Calculated properties

Compound & Space group & System & Method & Remark & Result & experiment \\
\hline
β-TaNO & - & - & DFT-HSE06 & - & calculated width of the largest electronic gap close to E$_{F}$ 3.103 eV; calculated HOMO-LUMO energy gap ΔE$_{HL}$ 3.103 eV & band gap 2.4 eV (powder, diffuse reflectance) \\
Rh2Cu5 & C2/c & (001) surface, 10.0 Å film & DFT-PBEsol & - & specific surface energy 2.3 J/m2 & - \\
trigonal PdSn$_{6}$Bi$_{2}$ & P31m, trigonal & - & DFT-PBEsol & - & lattice parameter a 8.158 Å; unit cell dimension c 4.165 Å & - \\
Hf15Te10Br2 & Cm & middle pair & PET-OMat-S (machine-learned potential) & - & pair interaction energy E$_{int}$ (negative values indicate attraction) -0.077 eV & - \\
tetragonal NpSi$_{3}$ & P4/mmm, tetragonal & - & DFT (LDA) & - & density of states within about 0.4 eV of the Fermi energy 1.185 states/eV per atom; max. atomic spin moment m$_{s}$ 1.988 μ_B & - \\
beta1-ThK₂F₆ & - & substitutional Ba on the K site, 1/12 substitution & DFT-PBEsol & - & total spin moment per cell 0.918 μ_B; max. atomic spin moment m$_{s}$ 0.083 μ_B & - \\
tetragonal TiCo$_{2}$Al$_{2}$ & I4mm, tetragonal & (100)-oriented surface, 11.2 Å thick layer & DFT-PBEsol & - & specific surface energy 2.8 J/m2 & - \\
YWN3 & C2/m & - & vdW-DF-cx & - & average electron effective mass 0.40 mₑ & - \\
orthorhombic NbMo$_{3}$S$_{4}$Se$_{4}$ & Pmm2, orthorhombic & - & vdW-DF2 & - & density of states within about 0.4 eV of the Fermi energy 0.352 states/eV per atom & - \\
cubic OsAl & Pm-3m, cubic & (110)-oriented surface, 12.7 Å thick layer & DFT-r2SCAN & - & density of states within about 0.2 eV of the Fermi energy 0.799 states/eV per atom & - \\
trigonal YCr$_{2}$O$_{6}$ & P-31m, trigonal & - & PBEsol+DMFT & - & max. long-lived d moment (PM state) 1.346 μ_B; largest unscreened (instantaneous) d-shell local moment 2.057 μ_B; quasiparticle mass enhancement factor m*/m$_{b}$ 2.720 & - \\
tetragonal PtB & I4/mmm, tetragonal & - & DFT-PBEsol & - & density of states within about 0.2 eV of the Fermi energy 0.092 states/eV per atom & - \\
HfTi3Ga2 & Pmc21 & neutral Ga vacancy (next to 1 Hf and 8 Ti), 24-atom cell & r²SCAN-L & - & density of states within about 0.4 eV of the Fermi energy 1.202 states/eV per atom & - \\
monoclinic ordered InP$_{0.5}$Sb$_{0.5}$ & C2, monoclinic & (100)-oriented surface, 10.9 Å thick layer & DFT (LDA) & - & CBM depth below vacuum 4.3 eV & - \\
tetragonal Zn$_{2}$OSe & I-42d, tetragonal & (110)-oriented surface, 7.2 Å thick layer & PBEsol+D3(BJ) & - & CBM depth below vacuum 4.4 eV & - \\
ThIrAl & P-62m & (10-10) surface, 12.3 Å film & DFT-r2SCAN & - & WF 2.8 eV & - \\
monoclinic CsZnI$_{3}$ & C2/m, monoclinic & (110)-oriented surface, 8.2 Å thick layer & DFT-PBEsol & - & ionization potential 5.9 eV & - \\
orthorhombic ordered Mg$_{0.5}$Hg$_{0.5}$S & Pna2$_{1}$, orthorhombic & (100)-oriented surface, 10.6 Å thick layer & DFT-HSE06 & - & calculated minimum direct band gap 2.646 eV & - \\
orthorhombic ordered Ga$_{0.25}$Al$_{0.75}$Sb & Amm2, orthorhombic & neutral antimony interstitial (Sb$_{\mathrm{i}}$), 32-atom supercell, elemental reference states & TM & doubtful: it includes the strain energy of another functional's geometry & formation enthalpy 2.2 eV & - \\
rhombohedral Ta$_{2}$V$_{3}$W & R-3m, rhombohedral & - & DFT-r2SCAN & - & lattice parameter a 5.073 Å; unit cell dimension c 12.51 Å; ρ 12.48 g/cm³; mean nearest-neighbor separation 2.685 Å; average distance d$_{avg}$ from Ta to the 16 nearest atoms 3.014 Å & - \\
cubic Mn$_{3}$Co & Fm-3m, cubic & - & MEAM (force field) & - & Hill shear modulus 36.18 GPa; E$_{VRH}$ 100.8 GPa; single-crystal elastic constant C11 166.4 GPa; single-crystal elastic constant C12 150.8 GPa; single-crystal elastic constant C44 86.82 GPa; VRH Poisson's ratio 0.392 & - \\
tetragonal ordered Ga$_{0.8}$Al$_{0.2}$Sb & I-4, tetragonal & (100)-oriented surface, 14.5 Å thick layer & WC & - & CBM depth below vacuum 4.0 eV & - \\
trigonal Ag$_{2}$CrO$_{2}$ & P-3m1, trigonal & (10-10)-oriented surface, 10.1 Å thick layer & HSE12s & - & calculated energy gap 0.0 eV & - \\
tetragonal ScFeSi & P4/nmm, tetragonal & (100)-oriented surface, 7.8 Å thick layer & HSE12s & - & calculated energy gap 0.0 eV & - \\